LDA run on Ga5PAs4 (space group R3m), (11-20) surface, 8.1 Å film finished: electron affinity (EA) = 4.09 eV
PBE+D3(BJ) run on WMoS2Se2 (space group Pm), sheet, 1 layer finished: calculated VBM–CBM gap = 1.65 eV; vs experiment: WMoS2Se2 (alloy, P63/mmc): optical gap 1.74 eV (nanostructure, UV-Vis absorbance)
ADP (force field) run on Ta3Cu (space group Pm-3m), (111) surface, 4.6 Å thick layer finished: surface formation energy = 2.23 J/m2
PBE+D3 run on ordered MgCl1.5Br0.5 (space group P3m1), neutral chlorine vacancy defect (VCl) (site 3 of 3), cell size N_atoms = 24 (remark: doubtful) finished: total spin moment ms of the cell = 0.125 μ_B, maximum atom-resolved spin moment = 0.044 μ_B